Simulation summary

[r²SCAN] PbHg3Te4 in P-43m: longitudinal sound velocity v_l (polycrystalline) = 2.361 km s⁻¹, transverse sound velocity v_t of the polycrystalline aggregate = 0.676 km s⁻¹, Debye temperature from elastic constants = 67.85 K
[MACE-MPA-0 (machine-learned potential)] InTe in Fm-3m: longitudinal sound velocity v_l (polycrystalline) = 2.942 km s⁻¹, transverse sound velocity v_t of the polycrystalline aggregate = 1.524 km s⁻¹, Debye temperature from elastic constants = 161.4 K; vs experiment: InTe (I4/mcm): Debye temperature 169 K (single crystal, calorimetric, T^3 term of the specific heat)